DFT results

formula & space group & method & result & measured \\
\hline
N2 Np1 & Fm-3m & PET-OMat-S (machine-learned potential) & Voigt–Reuss–Hill shear modulus 83.21 GPa; isotropic Young's modulus in the Voigt–Reuss–Hill (VRH) scheme 222.5 GPa; elastic stiffness coefficient c11 421.7 GPa; elastic stiffness coefficient c12 131.1 GPa; elastic stiffness coefficient c44 56.26 GPa; VRH Poisson's ratio 0.337 & - \\
ordered Cd0.4Zn0.6S0.2Se0.8 & R3m & Stillinger-Weber (force field) & Voigt–Reuss–Hill shear modulus 32.46 GPa; isotropic Young's modulus in the Voigt–Reuss–Hill (VRH) scheme 83.31 GPa; elastic stiffness coefficient c11 115.9 GPa; elastic stiffness coefficient c12 43.49 GPa; elastic stiffness coefficient c13 37.78 GPa; elastic stiffness coefficient c33 107.8 GPa & - \\
B4 Fe2 Ti1 & Immm & MACE-MPA-0 (machine-learned potential) & Voigt–Reuss–Hill shear modulus 191.1 GPa; isotropic Young's modulus in the Voigt–Reuss–Hill (VRH) scheme 460.6 GPa; VRH Poisson's ratio 0.205; vL (polycrystal) 9.325 km s⁻¹; polycrystalline shear wave velocity 5.681 km s⁻¹; Debye temperature derived from elastic moduli 929.3 K & - \\
In2 Rh1 V5 & P-4m2 & MACE-MPA-0 (machine-learned potential) & Voigt–Reuss–Hill shear modulus 39.88 GPa; isotropic Young's modulus in the Voigt–Reuss–Hill (VRH) scheme 108.5 GPa; elastic stiffness coefficient c11 223.3 GPa; elastic stiffness coefficient c12 70.66 GPa; elastic stiffness coefficient c13 88.31 GPa; elastic stiffness coefficient c33 218.5 GPa & - \\
O2 Sn1 & Pbca & SG4 & Voigt–Reuss–Hill shear modulus 71.35 GPa; isotropic Young's modulus in the Voigt–Reuss–Hill (VRH) scheme 187.0 GPa; VRH Poisson's ratio 0.310; vL (polycrystal) 6.301 km s⁻¹; polycrystalline shear wave velocity 3.304 km s⁻¹ & O2 Sn1 (P42/mnm): shear modulus 98 GPa (polycrystal, 293 K), Young's modulus 262 GPa (single crystal, Voigt-Reuss-Hill average of ultrasonic elastic constants), Poisson's ratio 0.29 (298 K), transverse speed of sound 3.81 km/s; O2 Sn1 (rutile, P42/mnm): longitudinal speed of sound 7.02 km/s \\
Ag1 Ba2 Co1 N2 & Pmmm & PET-OMat-S (machine-learned potential) & Voigt–Reuss–Hill shear modulus 30.23 GPa; isotropic Young's modulus in the Voigt–Reuss–Hill (VRH) scheme 79.60 GPa; highest zone-center phonon frequency of the computed cell 713.1 cm⁻¹; VRH Poisson's ratio 0.317; vL (polycrystal) 4.248 km s⁻¹; polycrystalline shear wave velocity 2.201 km s⁻¹ & - \\
Al2 S1 Te2 & Imm2 & DFT-r2SCAN & Voigt–Reuss–Hill shear modulus 17.74 GPa; isotropic Young's modulus in the Voigt–Reuss–Hill (VRH) scheme 43.23 GPa; VRH Poisson's ratio 0.218; vL (polycrystal) 3.586 km s⁻¹; polycrystalline shear wave velocity 2.153 km s⁻¹ & - \\
C1 Mo1 V2 & Cmcm & PET-OMat-S (machine-learned potential) & Voigt–Reuss–Hill shear modulus 133.3 GPa; isotropic Young's modulus in the Voigt–Reuss–Hill (VRH) scheme 344.0 GPa; VRH Poisson's ratio 0.290; vL (polycrystal) 7.691 km s⁻¹; polycrystalline shear wave velocity 4.179 km s⁻¹; Debye temperature derived from elastic moduli 616.5 K & - \\